Calculations on B2 NiAl (Pm-3m) with GGA-PBEsol yield a compression modulus of 174 GPa. When it is measured, the bulk modulus is 158 GPa.